r²SCAN predicts that Ba2Zn (space group C2/m) has an elastic constant C11 of 19.0 GPa, an elastic constant C12 of 6.2 GPa, an elastic constant C13 of 6.9 GPa, an elastic constant C22 of 23.0 GPa, an elastic constant C23 of 8.7 GPa and an elastic constant C33 of 24.5 GPa.
r2SCAN+U gives Sr2LaMn3O9 (space group C2/c) an elastic constant C44 of 71.8 GPa, an elastic constant C55 of 109 GPa, an elastic constant C66 of 93.0 GPa, an elastic constant C15 of -5.3 GPa, an elastic constant C25 of -2.2 GPa and an elastic constant C35 of -1.7 GPa.
r2SCAN+rVV10 predicts that Rb3TaS4 (space group Pnma) has an elastic constant C44 of 8.4 GPa, an elastic constant C55 of 8.9 GPa and an elastic constant C66 of 8.8 GPa.
r2SCAN+U gives SnGeVO6 (space group P4_2nm) an elastic constant C11 of 318 GPa, an elastic constant C12 of 194 GPa, an elastic constant C13 of 170 GPa, an elastic constant C33 of 486 GPa, an elastic constant C44 of 130 GPa and an elastic constant C66 of 234 GPa.
r²SCAN predicts that Sc2ZnB2 (space group Cmmm) has an elastic constant C44 of 117 GPa, an elastic constant C55 of 130 GPa and an elastic constant C66 of 113 GPa.
r2SCAN+U predicts that HfV3O9 (space group Cc) has an elastic constant C44 of 17.3 GPa, an elastic constant C55 of 35.7 GPa, an elastic constant C66 of 35.9 GPa, an elastic constant C15 of -6.8 GPa, an elastic constant C25 of 5.4 GPa and an elastic constant C35 of 10.5 GPa.
r²SCAN predicts that NbPt6Ag (space group P4/mmm) has an elastic constant C11 of 326 GPa, an elastic constant C12 of 193 GPa, an elastic constant C13 of 203 GPa, an elastic constant C33 of 315 GPa, an elastic constant C44 of 101 GPa and an elastic constant C66 of 95.0 GPa.
r²SCAN gives BaCu2F8 (space group I-4) an elastic constant C11 of 41.4 GPa, an elastic constant C12 of 27.9 GPa, an elastic constant C13 of 23.2 GPa, an elastic constant C33 of 33.2 GPa, an elastic constant C44 of 10.5 GPa and an elastic constant C66 of 12.8 GPa.
r²SCAN predicts that Cr5S8 (space group C2/m) has an elastic constant C11 of 89.6 GPa, an elastic constant C12 of 50.2 GPa, an elastic constant C13 of 34.2 GPa, an elastic constant C22 of 141 GPa, an elastic constant C23 of 47.0 GPa and an elastic constant C33 of 158 GPa.
r²SCAN gives Sc4N3F2 (space group C2/m) an elastic constant C11 of 260 GPa, an elastic constant C12 of 68.1 GPa, an elastic constant C13 of 78.7 GPa, an elastic constant C22 of 334 GPa, an elastic constant C23 of 58.9 GPa and an elastic constant C33 of 235 GPa.
r²SCAN gives Y8NiGa2 (space group C2/m) an elastic constant C46 of 5.7 GPa.
r²SCAN gives Zr4Ta2C5 (space group C2/m) an elastic constant C46 of 20.2 GPa.
r2SCAN+rVV10 gives C7H7ClO4 (space group P-1) an elastic constant C45 of 3.2 GPa, an elastic constant C46 of 2.5 GPa and an elastic constant C56 of 4.2 GPa.
r2SCAN+rVV10 gives SnTeSe (space group C2/m) an elastic constant C46 of -9.1 GPa.
r²SCAN predicts that LiBC4O8 (space group Pnma) has an elastic constant C44 of 11.9 GPa, an elastic constant C55 of 19.1 GPa and an elastic constant C66 of 10.0 GPa.
r²SCAN predicts that rock-salt MgS (space group Fm-3m) has an elastic constant C11 of 151 GPa, an elastic constant C12 of 44.0 GPa and an elastic constant C44 of 60.2 GPa.
r2SCAN+rVV10 gives ZrVSe4 (space group C2/m) an elastic constant C11 of 42.0 GPa, an elastic constant C12 of 15.4 GPa, an elastic constant C13 of 28.9 GPa, an elastic constant C22 of 98.2 GPa, an elastic constant C23 of 28.9 GPa and an elastic constant C33 of 77.0 GPa.
r²SCAN predicts that RhIrO4 (space group Cmmm) has an elastic constant C44 of 106 GPa, an elastic constant C55 of 129 GPa and an elastic constant C66 of 30.2 GPa.
r²SCAN predicts that PdZr3S6 (space group R-3) has an elastic constant C11 of 138 GPa, an elastic constant C12 of 32.8 GPa, an elastic constant C13 of 32.0 GPa, an elastic constant C33 of 89.7 GPa, an elastic constant C44 of 10.4 GPa and an elastic constant C14 of 0.5 GPa.
r²SCAN predicts that α-GaPO4 (space group P3121) has an elastic constant C11 of 66.6 GPa, an elastic constant C12 of 21.9 GPa, an elastic constant C13 of 25.2 GPa, an elastic constant C33 of 106 GPa, an elastic constant C44 of 37.5 GPa and an elastic constant C14 of 4.1 GPa. When it is measured, the C11 is 66.58 GPa (alpha-quartz type, single crystal, 298 K), the C12 is 21.04 GPa (single crystal, Brillouin scattering), the C13 is 24.87 GPa (alpha-quartz type, single crystal, 298 K), the C33 is 103.9 GPa (single crystal, Brillouin scattering) and the C44 is 38.01 GPa (single crystal, Brillouin scattering).
r²SCAN gives Sc2Zn3Ge3 (space group Pmmm) an elastic constant C11 of 144 GPa, an elastic constant C12 of 66.1 GPa, an elastic constant C13 of 59.2 GPa, an elastic constant C22 of 120 GPa, an elastic constant C23 of 60.0 GPa and an elastic constant C33 of 161 GPa.
r2SCAN+rVV10 gives BaAgScSe3 (space group P21/m) an elastic constant C44 of 32.0 GPa, an elastic constant C55 of 21.5 GPa, an elastic constant C66 of 41.0 GPa, an elastic constant C15 of -10.3 GPa, an elastic constant C25 of 0.0 GPa and an elastic constant C35 of 4.7 GPa.
r2SCAN+rVV10 predicts that Sn5GeSe6 (space group C2/m) has an elastic constant C44 of 51.9 GPa, an elastic constant C55 of 52.3 GPa, an elastic constant C66 of 34.9 GPa, an elastic constant C15 of -23.7 GPa, an elastic constant C25 of 23.0 GPa and an elastic constant C35 of -0.8 GPa.
r2SCAN+rVV10 gives AgC4NH3I (space group P-1) an elastic constant C45 of -1.4 GPa, an elastic constant C46 of 1.0 GPa and an elastic constant C56 of 1.7 GPa.
r²SCAN predicts that monocalcium aluminate (space group P2_1/m) has an elastic constant C11 of 435 GPa, an elastic constant C12 of 92.0 GPa, an elastic constant C13 of 42.6 GPa, an elastic constant C22 of 286 GPa, an elastic constant C23 of 110 GPa and an elastic constant C33 of 318 GPa.
r²SCAN predicts that monoclinic LaCu6 has an elastic constant C11 of 139 GPa, an elastic constant C12 of 72.2 GPa, an elastic constant C13 of 97.7 GPa, an elastic constant C22 of 171 GPa, an elastic constant C23 of 74.9 GPa and an elastic constant C33 of 155 GPa.
r2SCAN+U gives MnHf4(PO4)6 (space group R-3) an elastic constant C11 of 207 GPa, an elastic constant C12 of 97.1 GPa, an elastic constant C13 of 65.1 GPa, an elastic constant C33 of 124 GPa, an elastic constant C44 of 48.2 GPa and an elastic constant C14 of -7.1 GPa.
r2SCAN+U+rVV10 predicts that CoAsO4 (space group C2/m) has an elastic constant C44 of 149 GPa, an elastic constant C55 of 90.6 GPa, an elastic constant C66 of 58.2 GPa, an elastic constant C15 of -38.8 GPa, an elastic constant C25 of -35.1 GPa and an elastic constant C35 of -146 GPa.
r2SCAN+U gives CaMn3O6 (space group P21/c) an elastic constant C11 of 361 GPa, an elastic constant C12 of 79.6 GPa, an elastic constant C13 of 78.3 GPa, an elastic constant C22 of 179 GPa, an elastic constant C23 of 77.7 GPa and an elastic constant C33 of 243 GPa.
r2SCAN+rVV10 gives C8H8K2O8Zn (space group C2/c) an elastic constant C11 of 49.0 GPa, an elastic constant C12 of 25.0 GPa, an elastic constant C13 of 26.9 GPa, an elastic constant C22 of 29.4 GPa, an elastic constant C23 of 20.9 GPa and an elastic constant C33 of 58.6 GPa.
r²SCAN gives TiTaNb6 (space group Amm2) an elastic constant C44 of 35.5 GPa, an elastic constant C55 of 52.6 GPa and an elastic constant C66 of 17.6 GPa.
r²SCAN predicts that RhZnGa4 (space group I4/mcm) has an elastic constant C11 of 137 GPa, an elastic constant C12 of 73.1 GPa, an elastic constant C13 of 71.1 GPa, an elastic constant C33 of 216 GPa, an elastic constant C44 of 9.9 GPa and an elastic constant C66 of 28.4 GPa.